Calculated properties

formula & space group & system & method & remark & result & observed \\
\hline
InAlO$_3$ & #167 & - & PBEsol & - & bulk elastic modulus 197 GPa & - \\
tetragonal lithium metaborate & - & substitutional Co on the B site, on 1 of 8 sublattice sites & PBEsol0 & doubtful & computed widest DOS gap near the Fermi level E$_F$ 4.210 eV & undoped LiBO2 (P21/c): optical gap = 7.56 eV (vacuum-UV transmission cutoff) \\
AgInOSe & I212121 & - & LDA & doubtful & average DOS within approximately ±0.4 eV of the Fermi level 0.073 states/eV per atom & - \\
diantimony triselenide & #62 & 2D form, layer count 1 & PBE+D3(BJ) & - & cleavage energy 0.55 J m-2 & - \\
B$_2$NP & #160 & (11$\bar{2}$0) surface, 4.3 Å thick film & LDA & doubtful & workfunction 5.80 eV & - \\
trigonal antimony(III) iodide & - & 2D form, N = 2 layers & PBEsol+D3 & - & valence band maximum below the vacuum level 6.09 eV & - \\
Ca$_2$SbBr & #187 & (11$\bar{2}$0) surface, 5.3 Å thick film & PBEsol & - & mean nearest-neighbour (NN) spacing 2.977 angstrom; film thickness (nucleus to nucleus) 3.342 angstrom; shortest interatomic distance 2.957 angstrom & - \\
WMo$_7$N$_8$ & #8 & neutral interstitial O, 32-site supercell & PBEsol & - & average DOS within approximately ±0.4 eV of the Fermi level 0.343 states/eV per atom & - \\
YAlSc$_4$N$_6$ & #8 & - & PBE & - & cell volume per atom 11.5 Å³/atom & - \\
titanium(IV) oxide(B) & - & (100) surface, 11.7 Å thick film & PBEsol & - & surface energy per unit area 0.79 J m-2 & TiO2 (rutile, P42/mnm): mean surface energy = 2.2 J/m² (anhydrous surface) \\
CdHg$_5$Te$_6$ & #1 & substitutional Al on the Hg site (site 2 of 5), on 1 of 10 sublattice sites & PET-OMat-S (machine-learned potential) & - & substitution energy -0.39 eV & - \\
Mg$_4$P$_2$Se & #123 & - & PBE & - & a 5.372 angstrom; unit cell dimension c 5.264 angstrom & - \\
Sn$_3$SeTe$_2$ & #164 & (10$\bar{1}$0) surface, 7.6 Å thick film & HSE06 & - & CBM depth below vacuum 4.30 eV & - \\
YScAl$_2$N$_4$ & #25 & - & PBEsol & - & hole conductivity effective mass (directional harmonic mean) 0.423 m₀; maximum phonon frequency at Γ (simulation cell) 696.1 cm^-1 & - \\
full-Heusler Co$_2$FeSi & - & - & PET-OMat-S (machine-learned potential) & - & cell volume per atom 11.1 Å³/atom & - \\
BiNbTe4 & Pmn21 & - & SCAN & - & computed E$_{gap}$ 0.00 eV & - \\